First-principles data

With OFR2, we obtain for W2IrRh3Al2 in Cmcm (remark: doubtful: it includes the strain energy of another functional's geometry) a formation energy of -0.61 eV/atom. Calculations on SiBi4Te7 in P-3m1 (-0.75% biaxial strain parallel to (0001)) with GFN1-xTB (tight binding) yield an energy relative to the unstrained cell of 0.497 meV/atom and a mean in-plane stress, positive in tension of -0.380 GPa. Calculations on CaAuBi in P4/nmm with WC yield a formation energy of -0.64 eV/atom. When MnPd2Sn (Fm-3m) is measured, the ordered moment is 4.23 μB (for Mn, magnetic and neutron diffraction study). Calculations on L21 MnPd2Sn with DFT (LDA) yield a density of states within about 0.2 eV of the Fermi level of 0.511 states/eV per atom, a mean Fermi velocity of 5.702 10⁵ m/s, a spin polarisation near the Fermi level of -25.84 % and a largest spin moment on one atom of 3.569 μB. With DFT-r2SCAN, we obtain for HfZr2C2 in Immm a bulk modulus of 171 GPa. Calculations on LaGa2Si2 in P-3m1 (cell parameters taken from LaAl2Si2) with MS2 yield a calculated band gap of 0.00 eV. Calculations on a nanosheet of VOCl (biaxial in-plane strain ε = +1.2%) with DFT-PBEsol yield a calculated band gap of 0.00 eV. Calculations on ZrTeSe2 in Pm (cell parameters taken from ZrTeS2) with HSE06+D3(BJ) yield a density of states within about 0.2 eV of the Fermi level of 0.115 states/eV per atom. Calculations on MgSn in Pm-3m with DFT-HSE06 yield a calculated band gap of 0.00 eV. Calculations on IrRhZnAl in F-43m with DFT-PBEsol yield a volume of 13.2 Å³/atom. In experiments on LaCuNb2O7Cl (P4/mmm), a = 3.884, c = 11.736 Å (powder, neutron diffraction). Calculations on LaCuNb2O7Cl in P4/mmm with DFT-r2SCAN yield a lattice constant a of 3.863 Å, a lattice constant c of 11.77 Å, a density of 5.064 g/cm³ and a mean distance to the nearest neighbour of 2.045 Å. With DFT-r2SCAN, we obtain for TaCr2 in Fd-3m a bulk modulus of 260 GPa. Calculations on Hf3Zr3PtSb2 in P-62m (+1% biaxial strain in the (11-20) plane, other dimensions held) with DFT-r2SCAN yield a density of states within about 0.2 eV of the Fermi level of 0.582 states/eV per atom, an energy relative to the unstrained cell of 3.889 meV/atom and a mean in-plane stress, positive in tension of 2.833 GPa. Calculations on LiNbPtZn in F-43m with DFT (LDA) yield a hole mass (harmonic mean over directions) of 0.202 m_e, a shear modulus (Hill average) of 78.58 GPa, a Young's modulus (Hill average) of 205.2 GPa, an elastic constant C11 of 225.3 GPa and an elastic constant C12 of 150.8 GPa. With r2SCAN+rVV10, we obtain for Hf3SSe3Te2 in Cm (-2.25% [010] uniaxial strain) a lattice constant a of 14.47 Å, a lattice constant b of 3.721 Å, a lattice constant c of 9.300 Å, a density of 7.375 g/cm³, a mean distance to the nearest neighbour of 2.657 Å and a shortest distance from S to its first shell of neighbours of 2.519 Å. With MVS, we obtain for ScRhPtSn in I-4m2 (+3% biaxial strain parallel to (110)) a calculated band gap of 0.00 eV.